Simulation summary

formula & space group & functional & result & measured \\
\hline
aluminium oxide (Al₂O₃) & R3̄ & PBEsol & V/N 9.0 Å³/atom & Al2O3 (R-3c): volume = 8.50 Å³/atom (diffraction) \\
Y₂NBr₃ & Ibam & PBE0@PBE & calculated direct band gap 5.006 eV & - \\
Y₂AlLaO₆ & P3m1 & MACE-MPA-0 (machine-learned potential) & V/N 13.3 Å³/atom & - \\
zinc(II) oxide (ZnO) & F4̄3m & PBE & V/N 12.4 Å³/atom & ZnO (P63mc): volume = 11.90 Å³/atom (298 K, diffraction) \\